First-principles data

| Compound | Symmetry | Case | Theory | Result | expt. |
|---|---|---|---|---|---|
| orthorhombic barium copper titanium sulfide BaCu2TiS4 | I222 | pressurized to 3 GPa | GW (G0W0@HSE06) | theoretical lowest direct bandgap 1.634 eV | - |
| pyrochlore Lu2Pt2O7 | - | biaxially strained by -1.2% in the (111) plane | HSE06 | theoretical lowest direct bandgap 3.809 eV; median photon energy hν for optical transitions 7.824 eV | - |
| monoclinic C4H10Cl2N6O4Zn | P21/c | pressurized to 2 GPa | HSE06 | theoretical lowest direct bandgap 6.261 eV | - |
| monoclinic HfTiGe2O8 | C2/m | - | r2SCAN | theoretical lowest direct bandgap 1.971 eV | - |
| triclinic BeAg2GeTe3S | P1 | - | LDA | theoretical lowest direct bandgap 0.477 eV | - |
| cubic tin mercury sulfide SnHg3S4 | P-43m | biaxially strained by +2% in the (001) plane | HSE06 | theoretical lowest direct bandgap 1.623 eV; strain energy 2.471 meV atom⁻¹; mean in-plane stress (negative in compression) 0.709 GPa | - |
| monoclinic CaSeO3 | P21/c | biaxially strained by +0.75% in the (010) plane | r2SCANh | theoretical lowest direct bandgap 5.796 eV | - |
| triclinic C9H7N3OS | P-1 | - | r2SCAN+D3(BJ) | theoretical lowest direct bandgap 2.439 eV | - |
| tetragonal Cs2TiClBr5 | I4mm | - | vdW-DF-cx | theoretical lowest direct bandgap 1.438 eV | - |
| tetragonal indium tin fluoride In2SnF4 | I4/mmm | lattice parameters set to In2PbF4 values | HSE06 | theoretical lowest direct bandgap 2.839 eV; median photon energy hν for optical transitions 4.723 eV | - |
| trigonal HfPt2S2Se4 | P3m1 | (0001)-plane biaxial strain: -2.4%, cell clamped out of plane | sX-LDA | theoretical lowest direct bandgap 1.216 eV | - |
| orthorhombic ordered Al0.25Ga0.75N | Amm2 | - | PBEsol | theoretical lowest direct bandgap 2.235 eV | Al0.25Ga0.75N (alloy, P63mc): band gap 3.95 eV (film, 106 nm, 300 K, spectroscopic ellipsometry) |